Measurements on unstrained GaAs (F-43m) find a transverse speed of sound of 3.35 km/s (single crystal, 300 K, piezoelectrically active shear mode) and a Debye temperature of 344 K (0 K). Within GGA-PBEsol, cubic GaAs (+4.5% biaxial strain in the (001) plane) is found to have a S-wave velocity of the polycrystalline material of 2.785 km s⁻¹ and a Debye temperature Θ_D from the average sound velocity of 318.9 K. ordered Cd0.5Zn0.5S [P-4m2] (-2.4% biaxial strain in the (001) plane) was studied in GGA-PBEsol, where its S-wave velocity of the polycrystalline material equals 2.228 km s⁻¹ and its Debye temperature Θ_D from the average sound velocity equals 268.9 K. ordered In0.5Ga0.5P [P3m1] (+3.6% uniaxial strain along [0001]) was studied in GGA-PBEsol, where its S-wave velocity of the polycrystalline material equals 2.983 km s⁻¹ and its Debye temperature Θ_D from the average sound velocity equals 345.9 K. Within GGA-PBEsol, MgGeN2 [R-3m] (-0.8% uniaxial strain along [0001]) is found to have a S-wave velocity of the polycrystalline material of 5.315 km s⁻¹ and a Debye temperature Θ_D from the average sound velocity of 827.1 K. Within SCAN, InAl2P2As [I-4m2] is found to have a S-wave velocity of the polycrystalline material of 3.004 km s⁻¹ and a Debye temperature Θ_D from the average sound velocity of 353.1 K. As measured, ZnSe (F-43m) has a transverse speed of sound of 2.46 km/s and a Debye temperature of 270 K (calorimetric, T to 0 limit, from fit to heat capacity data). Within GGA-PBEsol, rocksalt ZnSe is found to have a S-wave velocity of the polycrystalline material of 2.427 km s⁻¹ and a Debye temperature Θ_D from the average sound velocity of 306.0 K. Within GGA-PBEsol, CuAu-ordered Ga2PAs [P-4m2] (-1% biaxial strain in the (001) plane) is found to have a S-wave velocity of the polycrystalline material of 3.158 km s⁻¹ and a Debye temperature Θ_D from the average sound velocity of 377.9 K. ordered Sc0.5Ga0.5N [P3m1] (-1.5% biaxial strain in the (0001) plane) was studied in GGA-PBEsol, where its S-wave velocity of the polycrystalline material equals 3.499 km s⁻¹ and its Debye temperature Θ_D from the average sound velocity equals 503.3 K. Experimentally, unstrained SiO2 (P3221) has a Debye temperature of 563 K (from elastic constants, acoustic-resonance spectroscopy). Experimentally, unstrained SiO2 (amorphous) has a transverse speed of sound of 3764 m/s (293 K). beta-cristobalite SiO2 [I-42d] (+1.5% biaxial strain in the (001) plane) was studied in GGA-PBEsol, where its S-wave velocity of the polycrystalline material equals 3.644 km s⁻¹ and its Debye temperature Θ_D from the average sound velocity equals 473.2 K. ordered In0.25Ga0.75P [P-4m2] was studied in GGA-PBEsol, where its S-wave velocity of the polycrystalline material equals 3.256 km s⁻¹ and its Debye temperature Θ_D from the average sound velocity equals 388.3 K. Within GGA-PBEsol, HfVN2 [R3m] is found to have a S-wave velocity of the polycrystalline material of 2.869 km s⁻¹ and a Debye temperature Θ_D from the average sound velocity of 413.3 K. Within PET-OMAD-S (machine-learned potential), Ag3Pd [Pm-3m] is found to have a S-wave velocity of the polycrystalline material of 1.923 km s⁻¹ and a Debye temperature Θ_D from the average sound velocity of 255.5 K. AgRh3 [Pm-3m] was studied in GGA-PBEsol, where its S-wave velocity of the polycrystalline material equals 2.822 km s⁻¹ and its Debye temperature Θ_D from the average sound velocity equals 388.2 K. In the lab, unstrained GaSb (F-43m) shows a transverse speed of sound of 2.52 km/s. In the lab, unstrained GaSb (zincblende, F-43m) shows a Debye temperature of 266 K (300 K). Within GGA-PBEsol, GaSb-I (+2% biaxial strain in the (110) plane) is found to have a S-wave velocity of the polycrystalline material of 2.365 km s⁻¹ and a Debye temperature Θ_D from the average sound velocity of 252.7 K. CsK2La3S6 [C2/m] was studied in PET-OMAD-S (machine-learned potential), where its S-wave velocity of the polycrystalline material equals 2.216 km s⁻¹ and its Debye temperature Θ_D from the average sound velocity equals 238.3 K. Cd2TeSe [P-4m2] was studied in PET-OMAD-S (machine-learned potential), where its S-wave velocity of the polycrystalline material equals 1.540 km s⁻¹ and its Debye temperature Θ_D from the average sound velocity equals 164.2 K. Within PET-OMAD-S (machine-learned potential), Y2ZnCu [Fm-3m] is found to have a S-wave velocity of the polycrystalline material of 2.284 km s⁻¹ and a Debye temperature Θ_D from the average sound velocity of 275.1 K. ordered RbI0.5Cl0.5 [P4/mmm] was studied in GGA-PBEsol, where its S-wave velocity of the polycrystalline material equals 1.402 km s⁻¹ and its Debye temperature Θ_D from the average sound velocity equals 133.1 K. Ba3Al3Si2GeH3 [R3] was studied in PET-OMAD-S (machine-learned potential), where its S-wave velocity of the polycrystalline material equals 2.942 km s⁻¹ and its Debye temperature Θ_D from the average sound velocity equals 353.3 K. Within GGA-PBEsol, CaMg3S4 [Pm-3m] is found to have a S-wave velocity of the polycrystalline material of 4.304 km s⁻¹ and a Debye temperature Θ_D from the average sound velocity of 533.5 K. Ca6AsP2I3 [C2/m] was studied in PET-OMAD-S (machine-learned potential), where its S-wave velocity of the polycrystalline material equals 2.376 km s⁻¹ and its Debye temperature Θ_D from the average sound velocity equals 255.4 K. Mg4AgPd3Sb4 [P-43m] was studied in GGA-PBEsol, where its S-wave velocity of the polycrystalline material equals 2.178 km s⁻¹ and its Debye temperature Θ_D from the average sound velocity equals 263.6 K. Within DFT-LDA, B2NP [P-4m2] is found to have a S-wave velocity of the polycrystalline material of 8.269 km s⁻¹ and a Debye temperature Θ_D from the average sound velocity of 1324 K. Within PET-OMAD-S (machine-learned potential), Ru2RhAl3 [P-3m1] is found to have a S-wave velocity of the polycrystalline material of 3.654 km s⁻¹ and a Debye temperature Θ_D from the average sound velocity of 513.6 K.